optB86b-vdW run on GdTe₃ (gadolinium tritelluride) (Cmcm) (remark: the magnetic order is undecided) finished: largest atomic magnetic moment = 6.94 Bohr magnetons, magnetic polarization J = 0.00 T, magnitude of the spin polarisation P at the Fermi energy = 0.00 %
RPBE run on TiNiSi-type LaPtSn (Pnma), (101) surface finished: RPBE-calculated hydrogen adsorption energy ΔE_H* = -0.30 eV, E_ads of OH (RPBE) = -1.30 eV, ΔE_H* − ΔE_OH* from RPBE = 1.01 eV
DFT-r2SCAN run on KTmO2 (R-3m) finished: mean atomic volume = 15.3 Å³/atom
DFT-r2SCAN run on LiTi₄O₈ (Cm), (001) slab finished: surface energy γ = 0.72 J/m2
QSGW with the vertex run on Zn(NO₃)₂·2H₂O (P2₁/c) finished: bandgap Eg (QSGW + vertex) = 8.44 eV, vertex-corrected QSGW direct band gap = 8.51 eV
DFT-HSE06 run on RbCuPtSe₅ (P2₁/m) finished: calculated bandgap = 1.93 eV
DD-RSH-CAM with spin-orbit coupling run on ordered Mg₀.₅Cd₀.₅O (R-3m) finished: calculated bandgap = 4.03 eV
an independent-particle absorption spectrum (r²SCAN, shifted to HSE06's gap) run on Hf₃GeO₈ (I-42m), gap: HSE06, wavelength: 589, thickness: 500 finished: calculated absorption onset relative to the band gap = 0.21 eV, n at 589 nm = 2.08, birefringence at 589 nm = 0.067
DFT-r2SCAN run on Ni₃RhSi₄ (Pm) finished: average formation energy E_f for a vacancy set = 1.55 eV
DFT-HSE06 run on ZnInAsTe (Pmn2₁) finished: calculated bandgap = 1.24 eV
DFT-HSE06 run on LaWN3 (C2/c) finished: calculated bandgap = 3.41 eV [observed: LaWN3 (R3c): band gap 1.2 eV (powder)]
r²SCAN+rVV10 run on CoMo₃Sb₄O₄F₃₆ (P1) finished: shear elastic modulus = 11 GPa, tensile modulus = 26 GPa